First-principles data

1. Cd6TiO8 in Fm-3m: LDA+U (remark: doubtful: the gap is so narrow that the bands may be inverted) hole conductivity effective mass (directional harmonic mean) 0.802 m_e
2. monoclinic CaFeOS in P2<sub>1</sub>, biaxial ε<sub>∥</sub> = -1.2%, (100) plane: HISS calculated energy gap 4.11 eV; vs experiment: unstrained CaFeOS (polar hexagonal layered, CaZnOS type, P63mc): band gap 1.43 eV (powder, diffuse reflectance UV-visible spectroscopy)